{"compound": "Ti2CaBaO6", "space_group": "P4/mmm", "method": "PBE", "mean atomic volume [Å³/atom]": 12}
{"compound": "In3BN4", "space_group": "P3m1", "method": "SevenNet-0 (machine-learned potential)", "mean atomic volume [Å³/atom]": 14}
{"compound": "NaYAsBr", "space_group": "R3m", "system": "-2% biaxial strain in the (0001) plane", "method": "GW (G0W0@PBEsol)", "computed band gap Eg [eV]": 2.7}
{"compound": "W4Ti3", "space_group": "Fmmm", "method": "EAM (force field)", "bulk modulus B [GPa]": 188}
{"compound": "MoSeO4", "space_group": "P2/m", "method": "PBEsol", "lattice parameter along the a axis [Å]": 4.610, "unit-cell parameter b [Å]": 3.235, "lattice constant c [Å]": 4.614, "D_calc [g/cc]": 5.766, "average nearest-neighbor distance [Å]": 1.982, "lattice angle β of the conventional cell [°]": 90.35}
{"compound": "ordered Ge1.5Si1.5N4", "space_group": "R-3m", "method": "r2SCAN", "conduction-band effective mass [m0]": 0.37}
{"compound": "CeLaO3", "space_group": "P3m1", "system": "biaxially strained by +0.8% in the (0001) plane", "method": "CHGNet 0.3.0 (machine-learned potential)", "E_strained − E_unstrained [meV per atom]": 1.093, "mean in-plane stress σ∥ (positive = tensile) [GPa]": 1.299}
{"compound": "MnNi2", "space_group": "P-3m1", "method": "PET-OMat-S (machine-learned potential)", "G_VRH [GPa]": 90.61, "Hill Young's modulus EH [GPa]": 232.4, "elastic constant C11 [GPa]": 334.9, "elastic constant C12 [GPa]": 137.9, "elastic constant C13 [GPa]": 78.14, "elastic constant C33 [GPa]": 348.9}
{"compound": "ordered Mg0.5Zn0.5O", "space_group": "P3m1", "system": "ε_[11-20] = -3%, uniaxial", "method": "PBEsol", "mean transverse normal strain [%]": 1.074}
{"compound": "W3MoGeSi7", "space_group": "Pm", "method": "PBEsol", "enthalpy of formation [eV/atom]": -0.4}
{"compound": "Al2O3", "space_group": "R3m", "method": "LDA", "remark": "without LO-TO splitting", "highest Γ-point phonon frequency [cm^-1]": 850, "measured": "Al2O3 (corundum, R-3c): highest zone-centre phonon = 751 cm⁻¹ (ceramic, Raman backscattering)"}
{"compound": "GeSnN2", "space_group": "R-3m", "system": "at 5 GPa", "method": "r2SCAN", "mean atomic volume [Å³/atom]": 13}
{"compound": "SnSi2O6", "space_group": "C2", "method": "revPBE+D3(BJ)", "conduction-band effective mass [m0]": 0.58}
{"compound": "Sn2HfGeN4", "space_group": "Cm", "method": "PBE", "conduction-band effective mass [m0]": 0.53}
{"compound": "rorisite (CaFCl)", "space_group": "P4/nmm", "method": "r2SCAN", "melting temperature Tm [K]": 929.7, "measured": "melting point = 755 °C, or 1028 K (incongruent)"}
{"compound": "Y5Pb3", "space_group": "P63/mcm", "system": "+3% biaxial strain in the (10-10) plane", "method": "optB86b-vdW", "computed band gap Eg [eV]": 0.0}
{"compound": "Pt3TeS2Se3", "system": "atomically thin sheet, under an in-plane biaxial strain of +2%", "method": "LDA", "electron affinity χ [eV]": 4.6}
{"compound": "Mn3FePd3Ni", "space_group": "Imm2", "system": "-3% uniaxial strain along [100]", "method": "r2SCAN", "remark": "not the ground state", "net spin moment [μ_B/atom]": 2.1}
{"compound": "MgS2", "space_group": "R-3m", "system": "C2/m symmetry prior to optimization", "method": "r2SCAN", "total (electronic + ionic) dielectric constant": 8}
{"compound": "zinc-blende Sn0.5Ge0.5", "method": "PBEsol", "empirical Vickers hardness estimate [GPa]": 4.636, "longitudinal wave velocity of the polycrystalline aggregate [km s⁻¹]": 4.109, "vt (polycrystal) [km s⁻¹]": 2.347, "Debye temperature ΘD from the average sound velocity [K]": 254.2}
{"compound": "Zn4SSe2Te", "space_group": "P3m1", "method": "PBEsol+D3(BJ)", "computed band gap Eg [eV]": 0.4}
{"compound": "PbZrSr2O6", "space_group": "P4/mmm", "method": "PBEsol", "mean atomic volume [Å³/atom]": 15}
{"compound": "ordered MoS1.75Se0.25", "space_group": "Cm", "method": "PBE", "remark": "doubtful: it includes the strain energy of another functional's geometry", "enthalpy of formation [eV/atom]": -0.9}
{"compound": "NiAs-type MoN", "space_group": "P63/mmc", "method": "PBE", "mean atomic volume [Å³/atom]": 10, "measured": "MoN (P63mc): volume = 10.01 Å³/atom (diffraction)"}
{"compound": "AlSb", "space_group": "Cmcm", "method": "PBE", "remark": "doubtful: it includes the strain energy of another functional's geometry", "enthalpy of formation [eV/atom]": 0.1, "measured": "AlSb (zincblende, F-43m): formation enthalpy = -50.2 kJ/mol, or -0.26 eV/atom (300 K)"}
{"compound": "ordered MnS0.5Te0.5", "space_group": "Pm", "system": "ε_[100] = -0.75%, uniaxial", "method": "PET-OMat-S (machine-learned potential)", "remark": "doubtful: it relaxed to a cell whose proportions differ from the given one's by over 8%", "mean atomic volume [Å³/atom]": 26}
{"compound": "NaCuH2S2", "space_group": "Pccm", "system": "-0.5% biaxial strain in the (010) plane", "method": "PBE", "mean atomic volume [Å³/atom]": 17}
{"compound": "ordered Ta0.2Nb0.8N", "space_group": "P-6m2", "method": "MS2", "density of electronic states g(E) within roughly 0.2 eV on either side of the Fermi level [states/eV per atom]": 0.074}
{"compound": "CdZnSe2", "space_group": "P3m1", "method": "PBEsol", "lowest q = 0 optical phonon frequency ν_opt (minus sign if imaginary) [cm^-1]": 38.90}
{"compound": "Ge2SbAlTe5", "space_group": "P3m1", "system": "+2% biaxial strain in the (0001) plane, other dimensions held", "method": "LDA", "remark": "doubtful: the gap is so narrow that the bands may be crossed or inverted", "computed smallest direct gap [eV]": 0.368}
{"compound": "ordered Ta0.5Nb0.5W", "space_group": "P2/m", "method": "PET-OMAD-S (machine-learned potential)", "mean atomic volume [Å³/atom]": 17}
{"compound": "Ti2Sn3S10", "space_group": "C2/m", "system": "+2.25% uniaxial strain along [010]", "method": "PBE+D3(BJ)", "lattice parameter along the a axis [Å]": 21.37, "unit-cell parameter b [Å]": 3.638, "lattice constant c [Å]": 8.519, "D_calc [g/cc]": 4.033, "average nearest-neighbor distance [Å]": 2.479, "shortest S–neighbor distance in the first coordination shell [Å]": 2.317}